Computed values

* Cu₃POSe₃ (No. 8): r²SCAN hole mass (harmonic mean over directions) 0.588 m_e
* Tl2PdF3Br (Amm2), +2.25% shear strain between [001] and [100]: r²SCAN (remark: doubtful) hole mass (harmonic mean over directions) 2.352 m_e
* C₄H₄N₈ (No. 14), at 4 GPa: HISS (remark: doubtful) hole mass (harmonic mean over directions) 2.291 m_e
* half-Heusler TiPtGe (F-43m), +1.5% uniaxial strain along [110], other dimensions held: TASK hole mass (harmonic mean over directions) 0.621 m_e
* WS₂ (No. 187), +1.5% biaxial strain in the (0001) plane: GFN1-xTB (tight binding) (remark: doubtful: it relaxed to a cell whose proportions differ from the given one's by over 8%) hole mass (harmonic mean over directions) 0.654 m_e, energy relative to the unstrained cell 5.585 meV/atom, mean in-plane stress, positive in tension 3.323 GPa; vs experiment: WS2 (single layer, P63/mmc): hole mass = 0.4 m_e (monolayer, film, 110 K, ARPES)
* rh-In₂O₃: M06-SX (remark: doubtful) hole mass (harmonic mean over directions) 1.424 m_e
* ordered Sn₀.₅Ge₀.₅O₂ (No. 141): SCAN+rVV10 hole mass (harmonic mean over directions) 2.621 m_e
* CuScBrI₃ (No. 1): r²SCAN+rVV10 hole mass (harmonic mean over directions) 1.744 m_e
* Ba2Sr4N3H3 (C2/m), +0.5% biaxial strain in the (010) plane: r²SCAN+rVV10 (remark: doubtful) hole mass (harmonic mean over directions) 1.858 m_e
* CaMg₅Se₆ (No. 12), +0.8% biaxial strain in the (100) plane: r²SCAN-L hole mass (harmonic mean over directions) 0.464 m_e, energy relative to the unstrained cell 1.020 meV/atom, mean in-plane stress, positive in tension 1.034 GPa
* C8H6N2O2Se4 (P-1), +1.6% biaxial strain in the (100) plane, other dimensions held: DFT-LDA hole mass (harmonic mean over directions) 0.507 m_e
* CdZrF6 (Cmme), on the lattice of PbZrF6: GGA-PBEsol hole mass (harmonic mean over directions) 1.946 m_e, median energy of the optical transitions 9.689 eV
* Be₈CoIrAl₂ (No. 115), -0.5% uniaxial strain along [100]: LAK hole mass (harmonic mean over directions) 0.300 m_e
* Mg₄SnSiO₈ (No. 156), +2% uniaxial strain along [1-100], other dimensions held: DFT-LDA hole mass (harmonic mean over directions) 3.405 m_e
* petzite (Ag₃AuTe₂): r²SCAN+D3(BJ) hole mass (harmonic mean over directions) 0.684 m_e
* Ca₃SO₆ (No. 148): DFT-LDA hole mass (harmonic mean over directions) 2.167 m_e
* C6H6N2O4S (Cc), +2.25% shear strain between [001] and [010]: HSE06+D3 (remark: doubtful) hole mass (harmonic mean over directions) 2.805 m_e
* C6Cl4S4 (P21/c): rVV10 (remark: doubtful) hole mass (harmonic mean over directions) 2.830 m_e
* demicheleite-(Cl) (BiSCl) (No. 62): rev-vdW-DF2 hole mass (harmonic mean over directions) 0.758 m_e
* Li₂MoO₄ (No. 227): MGGAC (remark: doubtful) hole mass (harmonic mean over directions) 1.944 m_e
* gamma-TeO2 (P212121), +6.75% shear strain between [010] and [100]: DFT-LDA hole mass (harmonic mean over directions) 3.483 m_e
* La2CCl2 (P-3m1): TASK hole mass (harmonic mean over directions) 2.468 m_e
* CsRbLi₂Br₄ (No. 44), +3.6% shear strain between [100] and [010]: vdW-DF-C09 (remark: doubtful) hole mass (harmonic mean over directions) 1.037 m_e
* ordered Ti₀.₅Zr₀.₅O₂ (No. 12), +3% uniaxial strain along [001], other dimensions held: GGA-PBEsol hole mass (harmonic mean over directions) 2.260 m_e, median energy of the optical transitions 6.483 eV, energy relative to the unstrained cell 9.382 meV/atom, uniaxial stress, positive in tension 7.553 GPa